Calculated properties

Calculations on FeLa<sub>2</sub>O<sub>6</sub>Ti in Fm-3m, cubic with r2SCAN yield a mean atomic volume of 12.1 Å3/atom.
In experiments on unstrained MnCr2S4 (Fd-3m), the volume is 18.45 Å³/atom (diffraction). Calculations on manganese thiochromite (MnCr<sub>2</sub>S<sub>4</sub>) in C2/m, monoclinic (+1.2% [010] uniaxial strain) with PBEsol yield a mean atomic volume of 15.9 Å3/atom.
Calculations on AlInO<sub>6</sub>Zn<sub>3</sub> in R3m, rhombohedral (at a pressure of 9 GPa) with PBEsol yield a mean atomic volume of 11.2 Å3/atom.
With PBE, we obtain for Mn<sub>3</sub>Sn in P6<sub>3</sub>/mmc, hexagonal (moments aligned ferromagnetically) a mean atomic volume of 13.8 Å3/atom.